Simulation summary

With DFT (PBEsol), we obtain for a neutral As-on-Al antisite (site 1 of 2) in GaAlAs2 [Cm] (under -0.8% of biaxial strain in the (100) plane ({0001} on the underlying hexagonal axes), 32-atom cell, from the pure elements) a ΔE_f of 2.13 eV.
With DFT (PBE), we obtain for orthorhombic GeSiO4 (110) [C2221] (15.2 Å thick film) a calculated bandgap of 4.10 eV.
Calculations on rhombohedral TiAlGa2O6 [R3] with r2SCAN meta-GGA (remark: doubtful: it includes the strain energy of another functional's geometry) yield an E_mix (ref. TiAl3O6 and TiGa3O6, both R3) of 2.459 meV/atom.
With SevenNet-0 (machine-learned potential), we obtain for half-Heusler ScPdSb (110) (11.1 Å thick film) a γ_surf of 0.94 J m⁻².
Calculations on triclinic CoRu7Ge4Si4 [P1] (close dopant pair) with r2SCAN meta-GGA (remark: doubtful: it includes the strain energy of another functional's geometry) yield an E(pair) − E(isolated defects) of -0.048 eV.
Calculations on SnGe2O6 [C2] with MACE-MPA-0 (machine-learned potential) yield a transverse sound velocity v_t of the polycrystalline aggregate of 1.985 km/s and a Debye temperature derived from elastic moduli of 261.6 K.
Calculations on hexagonal WN (10-10) [P63mc] (10.0 Å thick film) with MACE-MPA-0 (machine-learned potential) yield a γ_surf of 1.82 J m⁻².
With DFT (PBE), we obtain for ferroelectric LiTaO3 [R3c] a volume of 10.8 Å3/atom. Measurements on it find a volume of 10.56 Å³/atom (diffraction).